Calculations on cubic rubidium lithium indium fluoride Rb2LiInF6 (space group Fm-3m, No. 225) with r²SCAN yield a V/N of 14.7 Å^3/atom.
With r2SCAN+U, we obtain for monoclinic ordered Ge0.5Si0.5O2 (space group Pc, No. 7) a V/N of 14.8 Å^3/atom.
Calculations on cubic iron sulfide Fe9S8 (space group Fm-3m, No. 225) with r²SCAN yield a V/N of 17.0 Å^3/atom.
Calculations on trigonal MgBaP2Se6 (space group P312, No. 149) with PBE+D3 yield a V/N of 28.7 Å^3/atom.
Calculations on hexagonal Cr5Si3B (space group P63/mcm, No. 193) (without spin polarization) with GGA-PBE yield a V/N of 11.1 Å^3/atom.
Calculations on cubic SiH4 (space group I-43m, No. 217) with GGA-PBE yield a V/N of 19.0 Å^3/atom.
Calculations on orthorhombic thallium silver selenide TlAgSe (space group Pnma, No. 62) with r²SCAN yield a V/N of 24.8 Å^3/atom. In the lab, it shows a volume of 25.11 Å³/atom (diffraction).
Calculations on rhombohedral copper gold silicide Cu3Au3Si (space group R-3m, No. 166) with r²SCAN yield a V/N of 14.7 Å^3/atom.
With r2SCAN0, we obtain for cubic rubidium thallium scandium fluoride Rb2TlScF6 (space group Fm-3m, No. 225) a V/N of 19.7 Å^3/atom.
Calculations on Li2MgMn3O6 (space group C2/m) with r²SCAN yield a V/N of 9.5 Å^3/atom.
Calculations on rhombohedral sodium gold antimonide Na2Au3Sb2 (space group R-3m, No. 166) with r²SCAN yield a V/N of 28.5 Å^3/atom.
With r2SCAN+U, we obtain for orthorhombic potassium manganese oxide KMnO4 (space group Pnma, No. 62) (without spin polarization) a V/N of 15.7 Å^3/atom. Experiment gives KMnO4 (Pnma) a volume of 16.20 Å³/atom (diffraction).
Calculations on monoclinic sodium ruthenium oxide NaRuO2 (space group C2/m, No. 12) with r²SCAN yield a V/N of 10.7 Å^3/atom. Experiment gives NaRuO2 (R-3m) a volume of 10.84 Å³/atom (diffraction).
Calculations on Sr(OH)2·H2O (space group Cm) with r2SCAN+rVV10 yield a V/N of 10.2 Å^3/atom.
With r²SCAN, we obtain for cubic zirconium hydride Zr8H9 (space group Fm-3m, No. 225) a V/N of 12.6 Å^3/atom.
With r²SCAN, we obtain for monoclinic cesium neptunium fluoride Cs2Np2F11 (space group Cm, No. 8) a V/N of 19.1 Å^3/atom.
With r2SCAN+rVV10, we obtain for tetragonal sodium molybdenum iron arsenide Na4MoFe2As4 (space group I-42m, No. 121) a V/N of 20.5 Å^3/atom.
With r²SCAN, we obtain for orthorhombic molybdenum iridium boride Mo2Ir3B4 (space group Cmmm, No. 65) (without spin polarization) a V/N of 11.1 Å^3/atom.
With r2SCAN+rVV10, we obtain for TlAuI4 (space group P21/c) a V/N of 38.0 Å^3/atom.
With r²SCAN, we obtain for triclinic cesium manganese oxide Cs5MnO4 (space group P-1, No. 2) a V/N of 27.2 Å^3/atom.
With r²SCAN, we obtain for hexagonal zinc beryllium oxide ZnBe3O4 (space group P63mc, No. 186) a V/N of 8.0 Å^3/atom.
Calculations on Cu2BeO3 (space group I-4m2) with HSE yield a V/N of 9.4 Å^3/atom.
With r2SCAN+U, we obtain for cubic cobalt chromium oxide CoCrO4 (space group F-43m, No. 216) a V/N of 22.9 Å^3/atom. As measured, CoCrO4 (Cmcm) has a volume of 11.92 Å³/atom (diffraction).
Calculations on orthorhombic nickel boride Ni3B4 (space group Immm, No. 71) with GGA-PBE yield a V/N of 8.0 Å^3/atom.